When RuB (P63/mmc) is calculated with r2SCAN, the compression modulus is 321 GPa. As measured, RuB (P-6m2) has a bulk modulus of 261 GPa (powder).
We ran PBE on Eu2Mg (I4/mcm) and found that its compression modulus is 18 GPa.
When KLiMgTe2 (I-4m2) is calculated with r2SCAN, the compression modulus is 20 GPa.
We ran r2SCAN on PtSiTi (Pnma) (spin polarization neglected) and found that its compression modulus is 204 GPa.
We ran r2SCAN on PtSiY (Pnma) and found that its compression modulus is 140 GPa.
When GeLiN (R-3m) is calculated with r²SCAN+rVV10, the compression modulus is 47 GPa.
We ran PBE on TiAl3-type Ga3Nb and found that its compression modulus is 123 GPa.
We ran r2SCAN on GdIrSi (Pnma) and found that its compression modulus is 141 GPa.